SrFe$_2$SnO$_6$ (P4/mmm, no. 123) by PET-OMat-S (machine-learned potential) -> lowest optical phonon at the zone centre (negative if imaginary) -137.0 cm⁻¹
WMoS$_2$Se$_2$ (P$\bar{6}$m2, no. 187) by PET-OMAD-S+D3(BJ) (machine-learned potential) (remark: without LO-TO splitting) -> highest zone-center phonon frequency 452 cm⁻¹
CaSnZnO$_3$ (P4mm, no. 99) by MS2 -> calculated band gap 0.18 eV
CaCdAsI (Pmm2), at 1 GPa by GGA-PBE -> calculated smallest direct gap 1.442 eV
CeO$_2$ (I4$_1$/amd, no. 141) by HSE -> calculated smallest direct gap 3.560 eV [measured: CeO2 (cubic fluorite, Fm-3m): smallest direct gap 3.27 eV (powder, UV-vis absorption)]
ScYN$_2$ (P4/mmm, no. 123) by GGA-PBEsol (remark: doubtful) -> shear modulus (Hill average) 140.5 GPa, Young's modulus (Hill average) 336.7 GPa, elastic constant C11 371.6 GPa, elastic constant C12 93.58 GPa, elastic constant C13 90.93 GPa, elastic constant C33 381.1 GPa
AgCuTa$_2$O$_6$ (R32, no. 155), +1% uniaxial deformation along [0001] by r²SCAN -> calculated smallest direct gap 0.918 eV
SnGe$_2$SiO$_8$ (C2/m, no. 12), +1.5% isotropic strain within the (001) plane by LDA -> longest distance from Sn to its first shell of neighbours 2.036 Å, strain normal to the (001) plane -1.605 %
β-CuCl by SevenNet-l3i5 (machine-learned potential) -> lowest optical phonon at the zone centre (negative if imaginary) 31.75 cm⁻¹
monoclinic SrHfNi4Si4 (C2/m, No. 12) by GGA-PBEsol -> density of states within about 0.2 eV of the Fermi level 0.632 states/eV per atom
TiWRu2 (P4/mmm), +1.5% biaxial strain in the (001) plane by PW91 -> calculated band gap 0.00 eV
Na$_3$InF$_6$ (Fm$\bar{3}$m, no. 225), at p = 20 GPa by HSE06@PBE -> calculated smallest direct gap 7.569 eV